Computed values

When SnSi3CGe3 [Cm] (-1.5% uniaxial strain along [010]) is calculated with PET-MAD-S 1.6 (machine-learned potential), the V/N is 19.3 A^3/atom.

When Y2Re2AlSb (yttrium rhenium aluminum antimonide) [Amm2] is calculated with SevenNet-l3i5 (machine-learned potential), the V/N is 21.3 A^3/atom.

When Ni4N (nickel nitride) [Pm-3m] ((110)-plane biaxial strain: +0.5%) is calculated with PBE, the V/N is 10.5 A^3/atom.

When Bi2SbSe3 [P3m1] is calculated with PBE+D3(BJ), the V/N is 28.3 A^3/atom.

When ilmenite TiNiO3 [R-3] is calculated with MACE-MPA-0 (machine-learned potential), the V/N is 10.4 A^3/atom. In experiments on it, the volume is 10.11 Å³/atom (diffraction).

We ran rev-vdW-DF2 on WMoO6 (tungsten molybdenum oxide) [Pm] ((001)-plane biaxial strain: +3.6%) and found that its V/N is 13.0 A^3/atom.

When GeBiSbTe4 [C2/m] ((010)-plane biaxial strain: -0.5%) is calculated with r²SCAN, the V/N is 30.6 A^3/atom.

We ran WC on PbSiGeC [R3m] and found that its V/N is 20.2 A^3/atom.

When RhNi2Ag intermetallic [P3m1] is calculated with PET-OMat-S (machine-learned potential), the V/N is 13.5 A^3/atom.

When TiTaO4 (titanium tantalum oxide) [I41md] is calculated with PBEsol, the V/N is 11.1 A^3/atom.

We ran PET-OMAD-S (machine-learned potential) on TaC (tantalum carbide) [P3m1] and found that its V/N is 13.8 A^3/atom. Experiment gives TaC (Fm-3m) a volume of 11.04 Å³/atom (diffraction).

We ran PBEsol on Sn2AlTaO6 (tin aluminum tantalum oxide) [P4/mmm] and found that its V/N is 12.0 A^3/atom.

We ran PET-OMAD-S (machine-learned potential) on HfZrN2 (hafnium zirconium nitride) [P-6m2] ((0001)-plane biaxial strain: -2%) and found that its V/N is 11.2 A^3/atom.

We ran r²SCAN on NaLaTi2O6 (sodium lanthanum titanium oxide) [Cmmm] and found that its V/N is 11.6 A^3/atom.

We ran SevenNet-0 (machine-learned potential) on GaAl2AsSb2 [P3m1] ((0001)-plane biaxial strain: -2.25%) and found that its V/N is 27.0 A^3/atom.

We ran PBEsol on KNaTiO3 (potassium sodium titanium oxide) [C2/c] (under uniaxial strain of -3% in the [010] direction) and found that its V/N is 14.0 A^3/atom.

When Ba2HfZrP4 (barium hafnium zirconium phosphide) [P4mm] is calculated with MACE-MPA-0 (machine-learned potential), the V/N is 29.1 A^3/atom.

We ran optB86b-vdW on Si [I-43m] and found that its V/N is 22.3 A^3/atom. Experiment gives Si (Fd-3m) a volume of 20.02 Å³/atom (300 K, diffraction).

When AlB6N6P [Fmm2] is calculated with PBE+D3(BJ), the V/N is 10.6 A^3/atom.

When Na2SO [P-6m2] (at 5 GPa) is calculated with LDA, the V/N is 14.6 A^3/atom.

When Mg3ZnO4 [Cmmm] is calculated with LAK, the V/N is 9.5 A^3/atom.

We ran PET-OMAD-S (machine-learned potential) on Ge3Si3N8 [R3] (under uniaxial strain of +1% in the [0001] direction) and found that its V/N is 10.5 A^3/atom.

When Al4S3Se3 [P2/m] (under uniaxial strain of -1.5% in the [100] direction) is calculated with MACE-MPA-0+D3(BJ) (machine-learned potential), the V/N is 19.6 A^3/atom.

When VTaC2 (vanadium tantalum carbide) [P-6] ((11-20)-plane biaxial strain: +1.2%) is calculated with PBE, the V/N is 11.1 A^3/atom.